Computed values

compound & space group & system & theory & volume [Å^3/atom] & experiment \\
\hline
monoclinic Rh$_{2}$Pt$_{4}$In$_{7}$Sn & Pm, #6 & +0.8% uniaxial strain along [100] & PET-MAD-S 1.6 (machine-learned potential) & 20.9 & - \\
Zr6CrAs2 & P-62m & at 20 GPa & SevenNet-0 (machine-learned potential) & 17.6 & - \\
orthorhombic Sn$_{4}$PbSi$_{3}$ & Amm2, #38 & - & r²SCAN & 29.6 & - \\
orthorhombic TaWCo$_{3}$Ni$_{3}$ & Amm2, #38 & - & r²SCAN & 11.6 & - \\
β-molybdenum digermanide & I4/mmm, #139 & +1.2% biaxial strain in the (100) plane & GGA-PBEsol & 15.1 & unstrained MoGe2 (Pnma): volume = 15.65 Å³/atom (diffraction) \\
monoclinic C$_{14}$H$_{24}$Sn$_{2}$ & C2/m, #12 & - & r2SCAN+rVV10 & 10.5 & - \\
trigonal Ni$_{7}$AuSn$_{8}$ & P$\bar{3}$m1, #164 & - & SG4 & 17.4 & - \\
ordered Ge0.5Sn0.5Te0.25S0.25Se0.5 & Cm, No. 8 & - & rev-vdW-DF2 & 26.0 & - \\
Ga3In4BN8 & P3m1 & - & GGA-PBEsol & 12.7 & - \\
cubic trivanadium silicide & - & +0.5% uniaxial strain along [110] & r²SCAN & 12.8 & unstrained V3Si (Pm-3n): volume = 13.03 Å³/atom (diffraction) \\
tetragonal In$_{2}$CS & I$\bar{4}$2d, #122 & +4.5% uniaxial strain along [110] & MACE-MPA-0 (machine-learned potential) & 21.1 & - \\
monoclinic Li$_{2}$CoCrO$_{4}$ & C2/m, #12 & +1% uniaxial strain along [001] & GGA-PBEsol & 8.2 & - \\